Simulation summary

crystal, space group, case, theory, remark, V/N [A^3/atom], experiment
cinnabar-type CdTe, -, under biaxial strain of +2.4% in the (10-10) plane, PBEsol, -, 31.0, unstrained CdTe (F-43m): volume = 34.01 Å³/atom (diffraction)
tetragonal ordered Mg0.5Zn0.5O, "P4/nmm, tetragonal", under biaxial strain of -2% in the (001) plane, PET-OMat-S (machine-learned potential), -, 9.8, -
Ca2NI, P63/mmc, +3% biaxial strain in the (10-10) plane, r2SCAN, -, 23.8, -
CuAu-ordered AlCuSe2, "P-4m2, tetragonal", -0.8% uniaxial strain parallel to [110], HSE06+D3, -, 21.5, unstrained AlCuSe2 (I-42d): volume = 21.54 Å³/atom (diffraction)
K2AgSbO4, I-4, -, vdW-DF3-opt2, -, 18.1, -
trigonal ordered Cd0.5Hg0.5Be2S3, "P3m1, trigonal", -, LDA, -, 17.0, -
tetragonal Br3CsSn, "I4/mcm, tetragonal", -, MACE-MPA-0 (machine-learned potential), -, 40.5, -
cubic MgO4Pb3, "P-43m, cubic", -, MACE-MPA-0 (machine-learned potential), -, 19.6, -
monoclinic LaSSeY, "Cm, monoclinic", -, HSE12s, -, 24.4, -
tetragonal AgAsCuO4, "I-4, tetragonal", -, HSE06, doubtful: it relaxed to a cell whose proportions differ from the given one's by over 8%, 14.5, -
In4GaAs4Sb, R3m, -, LDA, -, 27.6, -
hexagonal HfTa2, "P-6m2, hexagonal", -, PBEsol, -, 18.8, -
trigonal SSe5Ti3, "P3m1, trigonal", -, optPBE-vdW, -, 22.5, -
Ca2LaTaO6, R-3, +0.8% biaxial strain in the (0001) plane, PBEsol, -, 14.4, -
trigonal ordered Ga0.625Al0.375As, "P3m1, trigonal", -, PBEsol, -, 22.7, -
La3ScS6, P3m1, -, PBEsol, -, 23.9, -